As measured, KCl (Fm-3m) has a volume of 31.08 Å³/atom (298 K, diffraction).
Q: What does MACE-MPA-0 (machine-learned potential) give for rocksalt KCl (Fm-3m, #225)?
A: The mean atomic volume is 32.7 A^3/atom.

Task: estimate the PET-OMat-S (machine-learned potential) result for GeSi2O6 (C222, #21).
Answer: mean atomic volume 14.9 A^3/atom